- Ca4GdGe2Si [I4/mcm]: PBE+U highest spin moment of any atom 7.000 Bohr magnetons
- FeTeSe [Pmn21, no. 31], -0.75% uniaxial deformation along [010]: PET-OMat-S (machine-learned potential) volume per atom 19 Å³/atom
- RuSi2 [Fm-3m]: DFT (PBEsol) electronic DOS g(EF) 0.853 states/eV per atom, average Fermi velocity 5.142 10⁵ m/s
- kyanite (Al2SiO5) [P-1, no. 2], under 3 GPa pressure: PET-OMAD-S (machine-learned potential) volume per atom 9 Å³/atom [experiment: Al2SiO5 (P-1) at ambient pressure: volume 9.14 Å³/atom (diffraction)]
- cubic PbHfO3 [Pm-3m]: DFT (PBE) lattice parameter a 4.164 angstrom, calculated density 9.971 g/cm³, average nearest-neighbor distance 2.255 angstrom
- Nb3AsP2 [C2, no. 5], +2.4% isotropic strain within the (100) plane: PET-OMAD-S (machine-learned potential) volume per atom 17 Å³/atom
- Fe3PtCo2 intermetallic [P4/mmm, no. 123]: PET-OMat-S (machine-learned potential) volume per atom 12 Å³/atom
- Mg2Cl3Br [P3m1, no. 156]: HSE06@PBE theoretical direct band gap 5.782 eV